Task: estimate the PET-OMat-S (machine-learned potential) result for SiGe (C2/c).
Answer: V/N 21.9 Å³/atom

Task: estimate the HSE03 result for calcite-type GaBO3 (R-3c).
Answer: calculated largest energy gap near the Fermi level 5.986 eV and calculated highest occupied to lowest unoccupied eigenvalue gap 5.986 eV

Task: estimate the PET-OMat-S (machine-learned potential) result for hexagonal diamond Si.
Answer: V/N 20.4 Å³/atom
In the lab, Si (Fd-3m) shows a volume of 20.02 Å³/atom (diffraction).

Q: What does r²SCAN+rVV10 give for an atomically thin sheet of WMoVS6 (Cm) (1 layer)?
A: The work function Φ is 5.93 eV.

Q: What does r²SCAN give for a neutral vacant tellurium site (VTe) (site 2 of 3) in MgZn5S3Te3 (Pm) (24-atom cell, from the pure elements)?
A: The formation energy E_f is 3.11 eV.

Q: What does GGA-PBEsol give for the (010) surface of SrSnS3 (Pnma) (7.7 Å film)?
A: The average distance from each atom to its closest neighbor is 2.515 Å, the slab thickness d between the centres of the outermost atoms is 6.988 Å and the closest atom–atom distance is 2.329 Å.

Task: estimate the MS2 result for Pb substituting for Sb in ZnSb2O4 (P42/mbc) (1 in 8) (remark: doubtful).
Answer: net spin magnetic moment per cell 1 Bohr magnetons

Q: What does r²SCAN give for SnSi2CGe2 (P1)?
A: The density of states N(E) averaged over approximately EF ± 0.4 eV is 0.127 states/eV per atom.

Q: What does HSE06@PBE give for an atomically thin sheet of Ga8Se7S (Cm) (2 layers) (remark: doubtful)?
A: The EA is 3.74 eV.

Task: estimate the GGA-PBE result for the (11-20) surface of Si3Ge2Sn (P3m1) (6.1 Å film, hydrogen-capped).
Answer: IP 4.77 eV

Task: estimate the PW91 result for the (11-20) surface of InGaBi2 (R-3m) (4.3 Å film) (remark: doubtful: it includes the strain energy of another functional's geometry).
Answer: surface energy γ 0.29 J/m2

Task: estimate the PBE+D3 result for the (100) surface of In3Al2As5 (Imm2) (8.4 Å film) (remark: doubtful: it includes the strain energy of another functional's geometry).
Answer: surface energy γ 0.72 J/m2

Q: What does LDA give for an atomically thin sheet of VSeTe (P-3m1) (3 layers) (remark: doubtful: it includes the strain energy of another functional's geometry)?
A: The cleavage energy is 0.26 J/m2.

Q: What does r²SCAN give for a substitutional zinc impurity at the aluminum site (ZnAl) in Ni2GaAl (Fm-3m) (1 in 8)?
A: The density of states N(E) averaged over approximately EF ± 0.4 eV is 0.450 states/eV per atom.

Task: estimate the revPBE result for the (11-20) surface of CuGaOS (P3m1) (6.9 Å film) (remark: doubtful: it includes the strain energy of another functional's geometry).
Answer: surface energy γ -0.22 J/m2

Task: estimate the GGA-PBEsol result for the (11-20) surface of PdAg3 (P-6m2) (7.0 Å film).
Answer: work function Φ 4.46 eV

Task: estimate the GGA-PBEsol result for a neutral Cd-on-Zn antisite in Cd3Zn2O5 (R-3m) (30-atom cell).
Answer: average outward displacement of the defect's nearest neighbors 0.121 Å and largest displacement of a host atom 0.121 Å

Q: What does GGA-PBE give for the (110) surface of KNaSe (F-43m) (12.9 Å film)?
A: The IP is 3.96 eV.

Q: What does LAK give for a neutral carbon interstitial (C_i) in fcc Mg (27-atom cell)?
A: The density of states N(E) averaged over approximately EF ± 0.4 eV is 0.368 states/eV per atom.

Task: estimate the MACE-MPA-0 (machine-learned potential) result for the (110) surface of chalcopyrite ZnGeP2 (5.8 Å film).
Answer: surface energy γ 0.66 J/m2

Task: estimate the GGA-PBE result for the (11-20) surface of GaAlO3 (R3c) (9.8 Å film).
Answer: IP 7.07 eV

Task: estimate the GGA-PBE result for a neutral Cu interstitial in GaF3 (R-3c) (32-atom cell).
Answer: largest displacement of a host atom 0.152 Å

Q: What does PBEsol+D3(BJ) give for an atomically thin sheet of BiSbTe3 (R3m) (2 layers) (remark: doubtful)?
A: The EA is 4.33 eV.

Q: What does LDA give for the (110) surface of B2 ZrRu (18.3 Å film)?
A: The calculated E_gap is 0.00 eV.